| crystal | symmetry | case | measured | method | remark | calculated bandgap [eV] |
|---|---|---|---|---|---|---|
| AgS<sub>6</sub>V<sub>3</sub> (11-20) | R-3 | 10.9 Å thick layer | - | DFT-HSE06 | doubtful | 0.22 |
| Al<sub>2</sub>NiPt (110) | Fm-3m | 6.3 Å thick layer | - | DFT-PBEsol | - | 0.00 |
| I<sub>4</sub>Ra | P-1 | - | - | HISS | - | 2.63 |
| AlGa<sub>3</sub>Mg<sub>2</sub>O<sub>8</sub> | R-3m | - | - | QSGW | - | 7.21 |
| Ge<sub>3</sub>Si (010) | Pmm2 | 13.0-Å-thick slab passivated with hydrogen | - | DFT-PBEsol | - | 0.33 |
| Cs<sub>2</sub>P<sub>3</sub> | Fmmm | - | - | PBE0 | - | 2.15 |
| Ag<sub>2</sub>SSe<sub>4</sub>Sr<sub>2</sub>Zr | Cm | - | - | DFT-HSE06 | - | 0.97 |
| Al<sub>5</sub>Fe<sub>6</sub>Mn (010) | Cmmm | 6.0 Å thick layer | - | DFT-HSE06 | - | 0.00 |
| CaNi<sub>2</sub> (10-10) | P6<sub>3</sub>/mmc | 13.0 Å thick layer | bulk CaNi2 (Fd-3m): band gap 0 eV (a metal, no gap) | HSE03 | - | 0.00 |
| BiCa<sub>2</sub>NZn | P4/mmm | - | - | DFT-HSE06 | - | 0.00 |
| Ca2Au2Zn | - | (100) film, about 11 Å thick (on the ordered crystal's own axes), with Sr for the outermost Ca | - | DFT-r2SCAN | - | 0.00 |
| AlCu<sub>2</sub>FeO<sub>4</sub> (10-10) | P-3m1 | 12.2 Å thick layer | - | DFT-HSE06 | - | 1.29 |